| Formula | Space group | Case | lab value | Theory | Remark | Result |
|---|---|---|---|---|---|---|
| CaCl6CsSb | P312 | - | - | HSE06 | - | calculated maximum gap around the Fermi energy 4.425 eV; calculated gap between the highest occupied and lowest unoccupied levels 4.425 eV |
| Tl2ZrBr6 | R-3 | Cd substituting for Tl, 1 in 8 | - | r2SCAN+rVV10 | - | lattice constant a 7.447 Å; cell length c 17.89 Å; mean dopant-site bond length (CN = 9) 3.468 Å; change in average atomic volume 0.266 % |
| O6RuTeTl (11-20) surface | P312 | 7.9 Å film | - | r2SCAN | doubtful: it includes the strain energy of another functional's geometry | γ_surf 0.59 J m⁻² |
| ordered W0.25Mo0.75Fe2 | P3m1 | - | - | PBEsol | doubtful | D(E) averaged from about 0.4 eV below to about 0.4 eV above EF 1.200 states/eV per atom; spin polarization near EF 9.27 %; largest single-site spin moment (m_max) 1.037 μ_B |
| Mg4PbSe5 | Imm2 | Te-for-Se substitution (next to 4 Mg), 10% Te | - | HSE06 | - | calculated maximum gap around the Fermi energy 2.214 eV; calculated gap between the highest occupied and lowest unoccupied levels 2.214 eV |
| chalcopyrite CuBSe2 | I-42d | - | - | r2SCAN | - | E_f -0.19 eV per atom |
| Au5Pd2Zn | Pbam | neutral Pd vacancy, 32-atom cell, from the pure elements | - | MACE-MPA-0 (machine-learned potential) | - | E_form 0.95 eV |
| NO2Ti6 | P-31m | - | - | PBEsol | - | bulk modulus 207 GPa |
| Ag4Au5In6 | Cm | Zn-for-Ag substitution (site 3 of 4), 1 in 12 | - | PBEsol | - | lattice constant a 7.740 Å; b-axis lattice constant 4.464 Å; cell length c 19.11 Å; mean dopant-site bond length (CN = 10) 2.990 Å; change in average atomic volume -0.444 % |
| Sc8As4S3 | C2/m | - | - | r2SCAN | - | D(E) averaged from about 0.4 eV below to about 0.4 eV above EF 0.409 states/eV per atom |
| Ti4W | P2_1/m | - | - | r2SCAN | - | E_f 0.05 eV per atom |
| LiSe2Zr | - | (11-20)-cut slab, about 11 Å thick, with Te for the outermost Se | - | MGGAC | - | work function Φ 4.59 eV |
| Ba2Au3Zn4Sn | C222 | Cu substituting for Zn (site 2 of 3), 1 in 12 | - | r2SCAN | - | D(E) averaged from about 0.4 eV below to about 0.4 eV above EF 0.457 states/eV per atom |
| W2Al3Ge | Amm2 | - | - | r2SCAN | doubtful: the cell and its end members may not have kept one structure | alloy formation enthalpy from the I4/mmm parent compounds WGe2 and WAl2 -27.46 meV atom⁻¹ |
| epsilon-InSe | P-6m2 | sheet, 1 layer | InSe (P-6m2): optical gap 1.9 eV (film, 2 layers, 300 K, photoluminescence) | HSE06@PBE | - | calculated minimum vertical band gap 2.364 eV |
| GeS2 | Pc | - | GeS2 (phase not stated): band gap 3.4 eV | HSE06 | - | calculated maximum gap around the Fermi energy 3.561 eV; calculated gap between the highest occupied and lowest unoccupied levels 3.561 eV |